When a two-dimensional crystal of ordered Sb2S1.5Te1.5 (Cm, No. 8) (layer number N = 1) is calculated with LDA (remark: doubtful: it includes the strain energy of another functional's geometry), the ΔH_f is -0.13 eV per atom.
We ran r2SCAN+rVV10 on ordered Pd2Ge0.5Si0.5 (P-6, No. 174) (remark: doubtful: it includes the strain energy of another functional's geometry) and found that its ΔH_f is -0.63 eV per atom.
We ran GGA-PBE on a two-dimensional crystal of ordered Sn0.5Ge0.5Te2 and found that its ΔH_f is 0.03 eV per atom.
We ran rev-vdW-DF2 on ordered Mo0.75W0.25S3 (P4, No. 75) and found that its ΔH_f is -0.45 eV per atom.
When Cs3BiAs2F18 (P-3, No. 147) is calculated with PBEsol+D3(BJ) (remark: doubtful: it includes the strain energy of another functional's geometry), the ΔH_f is -2.48 eV per atom.
When orthorhombic Ti3Sn is calculated with PET-OMAD-S (machine-learned potential), the ΔH_f is -0.35 eV per atom.
We ran MACE-MPA-0 (machine-learned potential) on AgAl (R-3m, No. 166) and found that its ΔH_f is -0.05 eV per atom.
When Al2Cu (C2/m, No. 12) is calculated with PET-MAD-S 1.6 (machine-learned potential), the ΔH_f is -0.10 eV per atom. Measurements on Al2Cu (I4/mcm) find a formation enthalpy of -9.75 kcal/mol (298 K).
We ran GGA-PBEsol on ordered Sc0.8Al0.1In0.1N (P4/m, No. 83) and found that its ΔH_f is -1.73 eV per atom.
When triniobium tin (Nb3Sn) (Pm-3m, No. 221) is calculated with PET-OMat-S (machine-learned potential), the ΔH_f is -0.09 eV per atom. In the lab, NbSn0.3333 (alloy, Pm-3n) shows a formation enthalpy of -21.59 kJ/mol (298 K, Knudsen effusion mass spectrometry at high temperature).
We ran GGA-PBE on TiNbAlC (P-6m2, No. 187) (remark: doubtful: it includes the strain energy of another functional's geometry) and found that its ΔH_f is -0.66 eV per atom.
We ran LDA on δ-gallium selenide (P63mc, No. 186) (remark: doubtful: it includes the strain energy of another functional's geometry) and found that its ΔH_f is -0.53 eV per atom. As measured, GaSe (phase not stated) has a formation enthalpy of -38 kcal/mol, or -0.824 eV/atom (298 K).
When Ru2RhCoAl4 (P4/mmm, No. 123) is calculated with GGA-PBE, the ΔH_f is -0.77 eV per atom.
When In3AlGa2N6 (P31m) is calculated with PBE+D3(BJ) (remark: doubtful: it includes the strain energy of another functional's geometry), the ΔH_f is -0.33 eV per atom.
When Hf5Zr2N7 (R-3m, No. 166) is calculated with GGA-PBEsol, the ΔH_f is -1.98 eV per atom.
When Yb4SO3 (Pm-3m, No. 221) is calculated with MACE-MPA-0 (machine-learned potential), the ΔH_f is -2.79 eV per atom.